Computed values

| compound | space group | case | functional | remark | result | measured |
|---|---|---|---|---|---|---|
| AuCu3-type UAl₃ | - | +0.75% uniaxial strain parallel to [001] | DFT-PBEsol | not the ground state; doubtful | Fermi-surface average of v_F 1.908 10⁵ m/s | - |
| orthorhombic Ta₂MoO₈ | Cmm2, no. 35 | - | SCAN | - | atomic volume 13.8 Å³/atom | - |
| tetragonal SrRuAs | P4/nmm, no. 129 | - | r2SCAN+D3(BJ) | - | ΔE_f -0.73 eV/atom | - |
| tetragonal Mn₅Ga₂Ge | I-4m2, no. 119 | - | DFT-r2SCAN | not the ground state | atomic volume 14.0 Å³/atom | - |
| H2Ca2O3 | P-3m1 | - | r2SCAN+rVV10 | - | atomic volume 11.7 Å³/atom | - |
| VN | I41md | - | GAM | - | bulk modulus B 311 GPa | VN (Fm-3m): bulk modulus 267.7 GPa (film, from elastic constants measured by line-focus acoustic microscopy) |
| cubic V₃Al | Pm-3n, no. 223 | - | DFT-r2SCAN | - | ΔE_f -0.16 eV/atom | - |
| layered perovskite Sr2MoO4 | I4/mmm | -1% uniaxial strain along [001] | CHGNet 0.3.0 (machine-learned potential) | - | E_strain 0.456 meV atom⁻¹; axial stress under uniaxial loading (tensile positive) -0.952 GPa | - |
| orthorhombic ScAgHfS₄ | Imma, no. 74 | - | DFT-r2SCAN | - | ρ 4.995 g/cm³; mean nearest-neighbor separation 2.515 Å; cell parameter a 7.517 Å; lattice constant b 7.589 Å; unit cell dimension c 10.71 Å; mean S-site bond distance (CN = 4) 2.553 Å | - |
| tetragonal Pd₃Mg | I4/mmm, no. 139 | - | PBEsol+SOC | doubtful: the average over energy may be far from the value at the Fermi level itself, and can even change the other way | density of states within about 0.2 eV of the Fermi energy 0.692 states/eV per atom | - |
| D022 NbPd3 | I4/mmm | +2.4% biaxial strain in the (001) plane | TM | - | atomic volume 15.4 Å³/atom | unstrained NbPd3 (I4/mmm): volume 14.90 Å³/atom (diffraction) |
| orthorhombic Ni₃Pd₃AgBi | Amm2, no. 38 | ferromagnetic order | DFT-PBEsol | - | cell parameter a 3.917 Å; lattice constant b 7.820 Å; unit cell dimension c 7.502 Å; ρ 11.74 g/cm³; mean nearest-neighbor separation 2.647 Å | - |
| zincblende MgSe | F-43m, no. 216 | +1.5% (001) biaxial strain | DFT (LDA) | - | atomic volume 25.5 Å³/atom | - |
| ZnSnO2 | Imma | - | r2SCAN+D3(BJ) | - | atomic volume 16.5 Å³/atom | - |
| hexagonal BaCaNH | P6₃mc, no. 186 | uniaxial ε_[0001] = +2.4%, ε_⊥ = 0 | DFT-PBEsol | doubtful: two programs disagree under PBEsol | hole effective mass (harmonic mean over directions) 1.724 m_0 | - |
| orthorhombic Ag₂MnGaSe₄ | Fmm2, no. 42 | - | TM | - | magnetization M 0.50 Bohr magnetons per atom | - |